trigonal TiMoC (P3m1, #156)
functional: DFT-PBEsol
lattice constant a: 2.987 Å
lattice constant c: 4.775 Å
density: 7.011 g/cm³
mean distance to the nearest neighbour: 2.102 Å
shortest distance between two atoms: 2.098 Å

BaTiO3 (Amm2), Cl substituting for O (next to 1 Ti), under +0.5% of biaxial strain in the (001) plane, 16.7% Cl
functional: DFT-PBE
lattice constant a: 4.002 Å
lattice constant b: 5.839 Å
lattice constant c: 6.231 Å
mean distance from the doped site to its nearest neighbour: 2.429 Å
change in volume per atom: 6.515 %

hexagonal MgTiB4 (P6/mmm, #191)
functional: DFT (LDA)
lattice constant a: 3.010 Å
lattice constant c: 6.697 Å

Si3Sn (P-4m2), under +1.6% of biaxial strain in the (001) plane
functional: DFT-PBE
lattice constant a: 4.128 Å
lattice constant c: 5.720 Å

Ga3PAs2 (P3m1), under -0.75% of biaxial strain in the (0001) plane ({111} on the underlying cubic axes)
functional: DFT-PBE
lattice constant a: 3.975 Å
lattice constant c: 9.841 Å

trigonal WMoS3Se (P3m1, #156)
functional: rev-vdW-DF2
lattice constant a: 3.200 Å
lattice constant c: 12.55 Å

rhombohedral HgZnSSe (R3m, #160)
functional: DFT-PBEsol
lattice constant a: 4.066 Å
lattice constant c: 19.92 Å
density: 6.585 g/cm³
mean distance to the nearest neighbour: 2.402 Å
shortest distance between two atoms: 2.306 Å

monoclinic GaAlAs2 (Cm, #8), Si_{As} (site 2 of 6), 16.7% Si
functional: DFT-PBE
lattice constant a: 18.10 Å
lattice constant b: 4.038 Å
lattice constant c: 7.972 Å
mean distance from the doped site to its 4 nearest neighbours: 2.471 Å
change in volume per atom: -0.473 %

monoclinic In2Al2P3Sb (Pm, #6), As_{P} (site 2 of 3), 1 in 12
functional: DFT-PBEsol
lattice constant a: 5.861 Å
lattice constant b: 4.141 Å
lattice constant c: 8.247 Å
mean distance from the doped site to its 4 nearest neighbours: 2.535 Å
change in volume per atom: 0.739 %

Ga2In3As5 (Cm), Ge substituting for In (site 3 of 3), 1 in 9
functional: DFT-r2SCAN
lattice constant a: 7.284 Å
lattice constant b: 4.202 Å
lattice constant c: 17.20 Å
mean distance from the doped site to its 4 nearest neighbours: 2.496 Å
change in volume per atom: -0.435 %

α-cristobalite SiO2, B_{Si}, 12.5% B
functional: DFT (LDA)
lattice constant a: 4.869 Å
lattice constant c: 6.676 Å
mean distance from the doped site to its 4 nearest neighbours: 1.446 Å
change in volume per atom: -6.070 %

CaAg (Cmcm)
functional: DFT-r2SCAN
lattice constant a: 4.119 Å
lattice constant b: 11.26 Å
lattice constant c: 4.640 Å
density: 4.566 g/cm³
mean distance to the nearest neighbour: 3.009 Å
shortest distance between two atoms: 2.843 Å
expt.: a = 4.052, b = 11.447, c = 4.644 Å (single crystal, single-crystal X-ray diffraction, on the paper's own axes)

hexagonal Mg2Hf3O8 (P63mc, #186), In_{Mg} (4-fold site), 1 in 4
functional: DFT-r2SCAN
lattice constant a: 6.361 Å
lattice constant c: 9.403 Å
mean distance from the doped site to its 4 nearest neighbours: 2.215 Å
change in volume per atom: 3.502 %

triclinic Mg2Pb2SSe3 (P1, #1)
functional: DFT-r2SCAN
lattice constant a: 4.044 Å
lattice constant b: 7.053 Å
lattice constant c: 14.70 Å

monoclinic AuAlC2N4 (C2/m, #12)
functional: DFT-PBE
lattice constant a: 9.767 Å
lattice constant b: 3.167 Å
lattice constant c: 6.372 Å
density: 5.135 g/cm³
mean distance to the nearest neighbour: 1.421 Å
β of the conventional cell: 94.06 °

Ge2SbAuTe5 (P3m1)
functional: rev-vdW-DF2
lattice constant a: 4.226 Å
lattice constant c: 16.06 Å